DFT results

AM05 gives ZrHfAl4C5 (#160) (+0.75% [11-20] uniaxial strain) a DOS within ~0.4 eV of EF of 0.159 states/eV per atom.

vdW-DF-C09 gives indium monoselenide (#140) a lowest Γ-point phonon frequency excluding acoustic modes (imaginary reported as negative) of -32.92 1/cm.

PBE gives CuBa2O2Te (#123) (+0.5% [001] uniaxial strain) a DOS within ~0.2 eV of EF of 0.402 states/eV per atom, a strain-induced change in total energy of 0.094 meV atom⁻¹ and a longitudinal stress in uniaxial tension (+) or compression (−) of 0.340 GPa.

PBEsol predicts that GeScInSe4 (I-4m2) (+1% biaxial strain in the (001) plane) has an a-axis lattice constant of 5.528 Å, a cell parameter along the c axis of 10.89 Å, a calculated density of 5.470 g/cc, a mean nearest-neighbour (NN) spacing of 2.691 Å, a shortest bond length from Sc to its first coordination sphere of 2.675 Å and a longest center-to-vertex distance in the Sc coordination polyhedron of 2.764 Å.

PBEsol predicts that C14 Fe2Ti (biaxially strained by -1% in the (11-20) plane) (remark: doubtful) has a strain-induced change in total energy of 2.757 meV atom⁻¹.

PBE predicts that K2AgCrF6 (Fm-3m) has an enthalpy of formation of -2.45 eV/atom.

PBE predicts that Cs2ClBr (#99) (biaxially strained by -1% in the (001) plane) has an a-axis lattice constant of 4.250 Å, a cell parameter along the c axis of 25.90 Å, a calculated density of 4.058 g/cc, a mean nearest-neighbour (NN) spacing of 3.685 Å, a shortest bond length from Br to its first coordination sphere of 3.739 Å and a longest center-to-vertex distance in the Br coordination polyhedron of 3.743 Å.

PBEsol predicts that MoWO6 (#129) has an enthalpy of formation of -2.10 eV/atom.

LDA predicts that zinc-blende aluminium phosphide (under biaxial strain of +1.6% in the (001) plane, other dimensions fixed) has a directionally averaged hole effective mass (harmonic mean) of 0.390 m_e.

PBE gives NiPr2C4 (#72) an enthalpy of formation of -0.14 eV/atom.

WC gives NiCu7In4 (P-3m1) (at 16 GPa) a calculated bandgap energy of 0.00 eV.

rev-vdW-DF2 predicts that SnPTe3 (#12) has an atomic volume of 33.2 A^3/atom.

r2SCAN predicts that AlScBi2O6 (#123) has a conduction-band effective mass of 0.20 m_e.

PBE gives HZO (#7) a directionally averaged hole effective mass (harmonic mean) of 1.831 m_e.

PBEsol predicts that Ni2CoIrSi4 (#6) has an a-axis lattice constant of 5.197 Å, a lattice parameter b of 3.264 Å, a cell parameter along the c axis of 5.854 Å, a calculated density of 8.043 g/cc, a mean nearest-neighbour (NN) spacing of 2.294 Å and a conventional-cell β of 90.06 °.

LDA predicts that W3Ti (#10) (-0.75% [001] uniaxial strain) has an atomic volume of 15.2 A^3/atom.

PET-OMAD-S+D3(BJ) (machine-learned potential) predicts that MgZn2S3 (P3m1) (+2% biaxial strain in the (0001) plane) has an atomic volume of 20.2 A^3/atom.

HSE06 gives Ti2ZrBa3O9 (#25) (under 3 GPa) a calculated bandgap energy of 3.63 eV.

rev-vdW-DF2 predicts that ZnPb2F6 (#71) has an atomic volume of 15.2 A^3/atom.

PBE predicts that GeSc4Te7 (#164) has a conduction-band effective mass of 0.58 m_e.

r2SCAN gives rock-salt zirconium mononitride an enthalpy of formation of -1.94 eV/atom. Measurements on it find a formation enthalpy of -87 kcal/mol (298 K).

MACE-MPA-0 (machine-learned potential) gives TiSnPb2O6 (#6) an enthalpy of formation of -2.00 eV/atom.

r2SCAN predicts that Cu3YBa2O8 (#123) (biaxially strained by -1% in the (001) plane) has a strain along the (001) plane normal of 0.747 %.

RPBE gives zinc-blende InP (F-43m) (-1.5% biaxial strain in the (001) plane) an atomic volume of 26.8 A^3/atom. In experiments on unstrained InP (F-43m), the volume is 25.41 Å³/atom (diffraction).